Simulation summary

crystal & symmetry & case & functional & remark & result & observed \\
\hline
CuZr & Cm & +2.4% strain applied along the [100] axis & EAM (force field) & doubtful: it relaxed to a cell whose proportions differ from the given one's by over 8% & energy relative to the unstrained cell 4.131 meV/atom; uniaxial stress, positive in tension 2.939 GPa & - \\
CoBr2 & P-3m1 & - & PBE & - & net magnetic moment 0.99 μB/atom & - \\
TiCo & P$\bar{6}$m2 & - & EAM (force field) & doubtful: it relaxed to a cell whose proportions differ from the given one's by over 8% & volume 14.4 Å³/atom & - \\
Ag3CuS2 & Ibam & - & PBE+D3(BJ) & - & mean electron effective mass 0.24 m_e & - \\
SrAl2Si2 & P-3m1 & +2% uniaxial strain along [0001] & PBEsol & - & density of states within about 0.2 eV of the Fermi level 0.142 states/eV per atom; energy relative to the unstrained cell 2.421 meV/atom; uniaxial stress, positive in tension 1.797 GPa & - \\
Fe$_{2}$Co$_{3}$Pt$_{3}$ & P$\bar{4}$m2 & [001]–[100] shear strain: +3% & PBEsol & - & mean distance to the nearest neighbour 2.535 Å; shortest distance from Fe to its first shell of neighbours 2.511 Å; longest distance from Fe to its first shell of neighbours 2.712 Å & - \\
argutite (germanium dioxide) & - & +1% isotropic strain within the (001) plane & rigid-ion Morse (force field) & - & energy relative to the unstrained cell 2.828 meV/atom; mean in-plane stress, positive in tension 4.701 GPa & - \\
magnesium metasilicate & Imm2 & - & r2SCAN & doubtful & hole mass (harmonic mean over directions) 1.349 m_e & - \\
Ba$_{2}$GaTaO$_{6}$ & P4/mmm & - & PBE & without LO-TO splitting & highest zone-center phonon frequency 680 cm-1 & - \\
thallium bismuth telluride & R$\bar{3}$m & - & PBE & - & lattice constant a 4.584 Å; lattice constant c 23.94 Å; density 7.645 g/cm³; mean distance to the nearest neighbour 3.252 Å & a = 4.526, c = 23.12 Å (X-ray diffraction), density 8.06 g/cm³ \\
lithium sulfide & Fm$\bar{3}$m & at the lattice parameters of Li$_{2}$Se & PBEsol & without LO-TO splitting & highest zone-center phonon frequency 318 cm-1 & unstrained Li2S (Fm-3m): highest zone-centre phonon 373 cm⁻¹ (powder, Raman spectroscopy) \\
WMo$_{3}$Se$_{5}$Te$_{3}$ & P3m1 & - & HSE06 & - & calculated smallest direct gap 0.483 eV & - \\
A15 trivanadium silicide & Pm$\bar{3}$n & +1% isotropic strain within the (001) plane & PET-OMat-S (machine-learned potential) & - & energy relative to the unstrained cell 1.791 meV/atom; mean in-plane stress, positive in tension 2.161 GPa & - \\
Mg$_{6}$LuSc & P$\bar{6}$m2 & [11$\bar{2}$0]–[0001] shear strain: +1.8% & PET-OMAD-S (machine-learned potential) & - & energy relative to the unstrained cell 0.480 meV/atom; shear stress 0.381 GPa & - \\
Mg$_{2}$ZnO$_{3}$ & P$\bar{3}$m1 & - & mBJ & - & calculated smallest direct gap 4.868 eV & - \\
GeCSi10 & Cm & +2.25% shear strain between [010] and [001] & PBE & doubtful: the gap is so narrow that the bands may be crossed or inverted & calculated smallest direct gap 0.060 eV & - \\
SrAl$_{2}$ZrO$_{6}$ & R32 & - & HSE06@PBE & - & calculated smallest direct gap 5.431 eV & - \\
Zr$_{6}$Mn$_{8}$Ni$_{8}$Ge$_{7}$ & Fm$\bar{3}$m & - & PBE & - & largest spin moment on one atom 0.720 μB & - \\
Ba$_{2}$CaTi$_{3}$O$_{9}$ & Cmmm & [001]–[100] shear strain: +1.2% & AM05 & doubtful: the result may have an error that comes from the set-up or the analysis & mean electron effective mass 0.55 m_e & - \\
ZrTiS$_{4}$ & P$\bar{3}$m1 & [0001]–[1$\bar{1}$00] shear strain: +3.6% & PBE+D3(BJ) & - & lowest optical phonon at the zone centre (negative if imaginary) 34.05 cm⁻¹ & - \\
AlSn & P$\bar{6}$m2 & -3% strain applied along the [0001] axis & PBE & - & lattice constant a 4.306 Å; lattice constant c 3.122 Å; density 4.825 g/cm³; mean distance to the nearest neighbour 2.936 Å; shortest distance from Al to its first shell of neighbours 2.936 Å; longest distance from Al to its first shell of neighbours 3.122 Å & - \\
SiGe & Ama2 & +1.5% shear strain between [001] and [010] & MACE-MPA-0 (machine-learned potential) & - & energy relative to the unstrained cell 0.885 meV/atom; shear stress 0.870 GPa & - \\
WMoSTe$_{3}$ & P3m1 & -1.2% isotropic strain within the (0001) plane & rev-vdW-DF2 & - & calculated band gap 0.43 eV & - \\
SnPtS$_{4}$ & - & atomically thin sheet, ε$_{biax}$ = +0.5% in plane & TPSS & - & ionization energy 6.25 eV & - \\